{"compound": "Pd4SnBi", "space_group": "F-43m", "method": "r2SCAN meta-GGA", "density [g/cm³]": 11.31, "mean distance to the nearest neighbour [Å]": 2.848, "lattice constant a [Å]": 7.620, "mean distance from the Pd site to its 6 nearest neighbours [Å]": 2.694}
{"compound": "MgLa2TiO6", "space_group": "C2/m", "system": "-1.2% uniaxial strain along [001]", "method": "GGA-PBEsol", "lowest optical phonon at the zone centre (negative if imaginary) [cm⁻¹]": 76.29, "mean electronic relative permittivity": 5.308, "long-wavelength refractive index (mean over directions)": 2.304}
{"compound": "InGaSe2", "space_group": "P3m1", "system": "pressurized to 1.5 GPa", "method": "HSE06+D3", "remark": "without LO-TO splitting", "highest zone-center phonon frequency [cm-1]": 279}
{"compound": "BaAg2TiF8", "space_group": "P2/m", "system": "biaxially strained by +1.5% in the (100) plane, cell otherwise fixed", "method": "r2SCAN meta-GGA", "energy relative to the unstrained cell [meV/atom]": 2.415, "mean in-plane stress, positive in tension [GPa]": 1.563}
{"compound": "TaW", "space_group": "Cmme", "method": "GGA-PBEsol", "density of states within about 0.2 eV of the Fermi level [states/eV per atom]": 0.677, "mean Fermi velocity [10⁵ m/s]": 5.975, "Drude plasma energy (mean over directions) [eV]": 7.292, "resistivity times mean free path, ρλ (mean over directions) [10⁻¹⁶ Ω m²]": 7.006}
{"compound": "Al2C", "space_group": "P63/mmc", "method": "r2SCAN meta-GGA", "lattice constant a [Å]": 3.121, "lattice constant c [Å]": 9.332, "density [g/cm³]": 2.783, "mean distance to the nearest neighbour [Å]": 2.072}
{"compound": "GaTaO4", "space_group": "F-43m", "expt.": "GaTaO4 (P2/c): band gap 4.61 eV (powder, diffuse reflectance)", "method": "r2SCAN meta-GGA", "computed band gap [eV]": 5.43}
{"compound": "In2Ga2PSb3", "space_group": "Cm", "method": "GGA-PBEsol", "volume [Å³/atom]": 29.1}
{"compound": "Nb6BiSb", "space_group": "Pm-3", "method": "r2SCAN meta-GGA", "longitudinal speed of sound in a polycrystal [km/s]": 5.358, "transverse speed of sound in a polycrystal [km/s]": 2.857, "elastic Debye temperature [K]": 357.6}
{"compound": "Pt2Co4AlGa5", "space_group": "I4/mmm", "method": "GGA-PBEsol", "remark": "without LO-TO splitting", "highest zone-center phonon frequency [cm-1]": 342}
{"compound": "KRbCa2AsSb", "space_group": "P4mm", "method": "r²SCAN+D4", "remark": "doubtful", "hole mass (harmonic mean over directions) [m_e]": 1.697}
{"compound": "HgCdSe2", "space_group": "Pmc21", "method": "r2SCAN meta-GGA", "remark": "without LO-TO splitting", "highest zone-center phonon frequency [cm-1]": 186}